DFT results

[GGA-PBE] AlInZnO4 (space group R3m): mean atomic volume = 12 Å3/atom
[GGA-PBE] ZnMg5O6 (space group P31m): mean atomic volume = 12 Å3/atom
[GGA-PBEsol] B2 iron monoaluminide: mean atomic volume = 12 Å3/atom [lab value: volume 12.32 Å³/atom (diffraction)]
[GGA-PBE] LaSc3Co4Te4 (space group P-43m): mean atomic volume = 20 Å3/atom
[PW91] antiperovskite rubidium auride oxide: mean atomic volume = 35 Å3/atom [lab value: volume 33.29 Å³/atom (diffraction)]
[GGA-PBEsol] zinc-blende GaP (space group F-43m): mean atomic volume = 20 Å3/atom [lab value: volume 20.24 Å³/atom (diffraction)]
[PET-OMat-S (machine-learned potential)] ordered Sn0.5Si0.5 (space group Pmma): mean atomic volume = 28 Å3/atom
[rev-vdW-DF2] CrSeTe (space group P3m1): mean atomic volume = 23 Å3/atom
[PET-MAD-S 1.6 (machine-learned potential)] FeB-type zirconium monosilicide: mean atomic volume = 18 Å3/atom [lab value: volume 17.41 Å³/atom (diffraction)]
[PET-OMAD-S (machine-learned potential)] SnAl3Y2Si (space group Cm): mean atomic volume = 21 Å3/atom
[MACE-MPA-0 (machine-learned potential)] Pt3PdBiSb7 (space group R3): mean atomic volume = 24 Å3/atom
[r²SCAN] HfO2 (space group Pca21): mean atomic volume = 11 Å3/atom [lab value: HfO2 (P21/c): volume 11.53 Å³/atom (diffraction)]
[PET-OMAD-S (machine-learned potential)] GaSc5N6 (space group C2/m): mean atomic volume = 11 Å3/atom
[DFT-LDA] rock-salt TaC (space group Fm-3m): mean atomic volume = 11 Å3/atom [lab value: volume 11.04 Å³/atom (diffraction)]
[DFT-LDA] α-V2O5 (space group Pmmn) (remark: doubtful: it relaxed to a cell whose proportions differ from the given one's by over 8%): mean atomic volume = 12 Å3/atom [lab value: volume 12.80 Å³/atom (292 K, diffraction)]
[PET-OMat-S (machine-learned potential)] wurtzite zinc telluride (space group P63mc): mean atomic volume = 30 Å3/atom [lab value: volume 27.59 Å³/atom (diffraction)]
[GGA-PBE] Ga2Al4SbPAs4 (space group C222): mean atomic volume = 24 Å3/atom
[SevenNet-l3i5+D3(BJ) (machine-learned potential)] Bi2Sb2STe5 (space group P1): mean atomic volume = 31 Å3/atom
[GGA-PBEsol] Ba2HF3 (space group R3m): mean atomic volume = 20 Å3/atom
[GGA-PBEsol] ordered Ga0.5Al0.5N (space group P3m1): mean atomic volume = 11 Å3/atom
[PET-OMAD-S (machine-learned potential)] Zn2STe (space group P3m1): mean atomic volume = 23 Å3/atom
[GGA-PBEsol] GaSc2YN4 (space group P1): mean atomic volume = 12 Å3/atom
[PET-OMAD-S (machine-learned potential)] Si (silicon) (space group C2/m): mean atomic volume = 21 Å3/atom [lab value: Si (Fd-3m): volume 20.02 Å³/atom (298 K, diffraction)]
[r²SCAN] Al3CuNi (space group P-3m1): mean atomic volume = 14 Å3/atom
[LAK] rock-salt lead telluride (space group Fm-3m): mean atomic volume = 38 Å3/atom [lab value: volume 33.36 Å³/atom (120 K, diffraction)]
[r²SCAN] calcite calcium carbonate (space group R-3c): mean atomic volume = 12 Å3/atom [lab value: volume 12.27 Å³/atom (diffraction)]
[PBE+D3(BJ)] 2H-vanadium disulfide (space group P63/mmc): mean atomic volume = 16 Å3/atom
[vdW-DF-cx] W4Ag2YLaO16 (space group C2): mean atomic volume = 13 Å3/atom
[GGA-PBEsol] InAl5N6 (space group C2/m): mean atomic volume = 9 Å3/atom
[GGA-PBEsol] ordered Zr0.5Ti0.5Si (space group Pmn21): mean atomic volume = 16 Å3/atom
[rSCAN] TiVWNbO8 (space group Pmmm) (remark: doubtful): mean atomic volume = 11 Å3/atom
[GFN1-xTB (tight binding)] InAl3Ga4P8 (space group Pm): mean atomic volume = 22 Å3/atom